DFT results

RbAu₂PSe₄ in I222; r²SCAN+SOC; volume 29.7 Å³/atom
TaAl₂ in P6₄22; GGA-PBEsol; volume 16.5 Å³/atom
K₂UO₄ (potassium monouranate) in I4/mmm, (100) biaxial strain, ε = +3%; r²SCAN; volume 18.7 Å³/atom; vs experiment: unstrained K2UO4 (I4/mmm): volume 17.62 Å³/atom (diffraction)
BaCa₂GaO₄F in I4/mcm; SevenNet-l3i5+D3(BJ) (machine-learned potential); volume 13.8 Å³/atom
Sc₃B₂N₅ in I-4m2; r²SCAN; volume 10.5 Å³/atom
Ba2RuZnN in P4/mmm; HSE; volume 25.1 Å³/atom
Fe₆PbSi in R-3m; LAK (remark: doubtful); volume 14.2 Å³/atom
CoCuSb in F-43m; GGA-PBEsol; volume 16.4 Å³/atom
OsO₄ (osmium tetraoxide) in I-42m; r²SCAN+D3(BJ); volume 15.4 Å³/atom; vs experiment: OsO4 (C2): volume 16.43 Å³/atom (diffraction)
In₂CuAu₃Sn₃ in P3m1; PET-OMat-S (machine-learned potential); volume 23.6 Å³/atom
AgZn2GaSe4 in Pm; vdW-DF-C09; volume 24.3 Å³/atom
Ni₄Sn₃In in Cm; GGA-PBEsol; volume 16.8 Å³/atom
CsRbReO4 in I-4; r²SCAN+rVV10; volume 28.1 Å³/atom
BaHfSb2O8 in C2/m; HSE; volume 17.5 Å³/atom
Ca₃Au₂AgIn₃ in P-62m; r²SCAN; volume 23.8 Å³/atom
ZrHg₂Sb in I-4m2, (001) biaxial strain, ε = -1.6%; HSE; volume 21.8 Å³/atom
CrRu₈ in I4/mmm; r²SCAN; volume 13.4 Å³/atom
HfWMn₄ in P-3m1; GGA-PBEsol; volume 12.7 Å³/atom
CH8N4O4Te in P-1, -2% biaxial strain in the (100) plane; SevenNet-0+D3(BJ) (machine-learned potential); volume 9.3 Å³/atom
C₈H₈OSe₂ in P-1; rVV10; volume 10.8 Å³/atom
ordered CoPSe₀.₇₅S₀.₂₅ in R3, (11-20) biaxial strain, ε = +2%; GGA-PBEsol; volume 14.2 Å³/atom
K₃AlF₆ (tripotassium hexafluoroaluminate) in I4/mmm; HSE; volume 17.2 Å³/atom
C6H8N2O2 in P21/c, at 1 GPa; r²SCAN+D3(BJ)-ATM; volume 8.0 Å³/atom; vs experiment: C6H8N2O2 (P21/c) at ambient pressure: volume 8.64 Å³/atom (173 K, diffraction)
MgSr in Pm-3m; MS-B86bl; volume 38.1 Å³/atom